Simulation summary

SCAN run on InAs, at 4.5 GPa finished: volume = 26.4 Å³ per atom [measured: InAs (F-43m) at ambient pressure: volume 27.79 Å³/atom (diffraction)]
r²SCAN run on fcc Ir in Fm-3m finished: volume = 14.2 Å³ per atom [measured: volume 14.15 Å³/atom (diffraction)]
PET-OMAD-S (machine-learned potential) run on RhTa₃ in Pm3̄m finished: volume = 16.7 Å³ per atom
GGA-PBE run on W₂Ta in I4/mmm finished: volume = 16.6 Å³ per atom
GGA-PBEsol run on Cu, at 16 GPa finished: volume = 10.5 Å³ per atom [measured: Cu (Fm-3m) at ambient pressure: volume 11.58 Å³/atom (diffraction)]
PET-OMAD-S (machine-learned potential) run on ordered Na₁.₇₅Li₀.₂₅S in P4̄3m finished: volume = 22.1 Å³ per atom
GGA-PBE run on cubic BP, +1.5% isotropic strain within the (110) plane finished: volume = 12.1 Å³ per atom [measured: unstrained BP (F-43m): volume 11.77 Å³/atom (diffraction)]
PET-MAD-S 1.6 (machine-learned potential) run on rock-salt SrS in Fm-3m, +2.4% biaxial strain in the (001) plane finished: volume = 28.8 Å³ per atom [measured: unstrained SrS (Fm-3m): volume 27.27 Å³/atom (diffraction)]
GGA-PBEsol run on Li₃La in Pm3̄m finished: volume = 26.2 Å³ per atom
SevenNet-0 (machine-learned potential) run on hexagonal CsCdBr₃ finished: volume = 37.2 Å³ per atom [measured: CsCdBr3 (P63mc): volume 34.87 Å³/atom (293 K, diffraction)]
MEAM (force field) run on Ti in P6/mmm, at 8 GPa finished: volume = 16.6 Å³ per atom [measured: Ti (P63/mmc) at ambient pressure: volume 17.66 Å³/atom (diffraction)]
r²SCAN run on Cu₂RhPt in P4mm finished: volume = 13.1 Å³ per atom
GGA-PBEsol run on Mg6SbAs3 in Cm finished: volume = 22.2 Å³ per atom
DFT-LDA run on LuZnSn in F-43m finished: volume = 21.2 Å³ per atom
PET-MAD-S 1.6 (machine-learned potential) run on YGaN₂ in P4̄m2, at 2.5 GPa finished: volume = 14.3 Å³ per atom
optB88-vdW run on B2 CoAl in Pm3̄m, [001] axis strained uniaxially by -2% finished: volume = 11.3 Å³ per atom
GGA-PBEsol run on β-cristobalite SiO₂ in I4̄2d, at 8 GPa finished: volume = 11.7 Å³ per atom [measured: SiO2 (P3121) at ambient pressure: volume 12.58 Å³/atom (diffraction)]
GGA-PBEsol run on LaOCl in P4/nmm, at 1.5 GPa finished: volume = 18.6 Å³ per atom [measured: LaOCl (P4/nmm) at ambient pressure: volume 19.47 Å³/atom (293 K, diffraction)]
PET-OMAD-S (machine-learned potential) run on phi-AgIn₂, at 2 GPa finished: volume = 21.1 Å³ per atom [measured: AgIn2 (I4/mcm) at ambient pressure: volume 22.17 Å³/atom (diffraction)]
PET-OMAD-S (machine-learned potential) run on 4H-Ag in P6₃/mmc finished: volume = 16.6 Å³ per atom [measured: volume 18.04 Å³/atom (diffraction)]
GGA-PBE run on half-Heusler TiNiSn in F4̄3m, at 2.5 GPa finished: volume = 17.2 Å³ per atom [measured: TiNiSn (F-43m) at ambient pressure: volume 17.47 Å³/atom (diffraction)]
PET-OMAD-S (machine-learned potential) run on HfTaCu₂ in P6̄m2 finished: volume = 15.8 Å³ per atom
PET-OMAD-S (machine-learned potential) run on half-Heusler MgAgSb, at 1.5 GPa finished: volume = 22.1 Å³ per atom [measured: MgAgSb (I-4c2) at ambient pressure: volume 22.27 Å³/atom (diffraction)]
r²SCAN run on In₂GaN₃ in I4/mmm finished: volume = 11.7 Å³ per atom
revTPSS run on ordered NbFeSb₀.₅As₀.₅ in P4̄m2 finished: volume = 16.2 Å³ per atom
MACE-MPA-0 (machine-learned potential) run on cubic BAs in F-43m, +4.5% uniaxial strain along [111] finished: volume = 14.2 Å³ per atom [measured: unstrained BAs (F-43m): volume 13.63 Å³/atom (diffraction)]
DFT-LDA run on ordered HfSi₀.₂₅Ge₀.₇₅S in I4̄2m finished: volume = 16.4 Å³ per atom
AM05 run on antifluorite Li₂S in Fm3̄m, -2.4% isotropic strain within the (111) plane finished: volume = 14.8 Å³ per atom [measured: unstrained Li2S (Fm-3m): volume 15.62 Å³/atom (diffraction)]
PET-OMAD-S (machine-learned potential) run on AlB2-type HfB2 in P6/mmm, at 2.5 GPa finished: volume = 9.6 Å³ per atom [measured: HfB2 (P6/mmm) at ambient pressure: volume 9.90 Å³/atom (diffraction)]
optB88-vdW run on RuIrAgCu in P3m1 finished: volume = 14.6 Å³ per atom
Tersoff (force field) run on ZnO in F4̄3m, [111] axis strained uniaxially by -3% finished: volume = 11.7 Å³ per atom [measured: unstrained ZnO (P63mc): volume 11.90 Å³/atom (298 K, diffraction)]
r2SCAN+rVV10 run on Rb₂Sb₂Al₂O₇ in P3̄m1 finished: volume = 17.7 Å³ per atom